{"compound": "PtGaGe", "space_group": "F-43m", "method": "r²SCAN", "a-axis lattice constant [Å]": 5.969}
{"compound": "SnSSe", "space_group": "C2/c, No. 15", "system": "ultrathin sheet, 1 ML", "method": "HISS", "calculated band-gap energy [eV]": 2.1, "expt.": "SnSSe (alloy, P-3m1): band gap 1.59 eV (nanostructure, diffuse reflectance)"}
{"compound": "CuPd9Zr2", "space_group": "P4/mmm, No. 123", "system": "Y_Zr, 1-in-4 replacement", "method": "vdW-DF2", "density of states within about 0.4 eV of the Fermi energy [states/eV per atom]": 0.669}
{"compound": "InPt2Pu2", "space_group": "P4/mbm, No. 127", "method": "optB86b-vdW", "remark": "not the ground state", "density of states within about 0.2 eV of the Fermi energy [states/eV per atom]": 3.088, "spin polarisation of the electronic states near the Fermi level [%]": 80.79, "largest on-site spin moment [μ_B]": 5.004}
{"compound": "(0 0 1) Hf4S surface", "space_group": "P2/c, No. 13", "system": "film thickness 8.6 Å", "method": "GGA-PBEsol", "WF [eV]": 3.3}
{"compound": "ordered Sr2.5Ca0.5Zn2", "space_group": "P4/mmm, No. 123", "method": "LDA", "volume [Å³ per atom]": 29}
{"compound": "(1 0 0) Ni5Ge surface", "space_group": "C2/m, No. 12", "system": "film thickness 11.0 Å", "method": "r²SCAN", "density of states within about 0.2 eV of the Fermi energy [states/eV per atom]": 0.894, "spin polarisation of the electronic states near the Fermi level [%]": -57.05, "largest on-site spin moment [μ_B]": 0.603}
{"compound": "SrLa4", "space_group": "I4/mmm", "system": "Eu substituting for Sr, 1 in 5", "method": "GGA-PBEsol", "density of states within about 0.4 eV of the Fermi energy [states/eV per atom]": 1.658, "spin polarisation of the electronic states near the Fermi level [%]": 8.62, "total spin moment per cell [μ_B]": 7.288, "largest on-site spin moment [μ_B]": 7.078}
{"compound": "(0 0 1) Zn3NiPt surface", "space_group": "C2/c, No. 15", "system": "film thickness 6.4 Å", "method": "HSE12s+SOC", "calculated band-gap energy [eV]": 0.0}
{"compound": "AgTl4RbO2S", "space_group": "P4/mmm, No. 123", "method": "GGA-PBEsol", "density of states within about 0.4 eV of the Fermi energy [states/eV per atom]": 0.149}
{"compound": "Co3NiAl3", "space_group": "R3m", "system": "(11-20) surface, 4.0 Å film", "method": "r²SCAN", "magnetization M [μB/atom]": 0.9}
{"compound": "Ga4Cu2Au3Ag", "space_group": "Amm2, No. 38", "method": "PET-OMat-S (machine-learned potential)", "ΔE_f [eV/atom]": -0.1}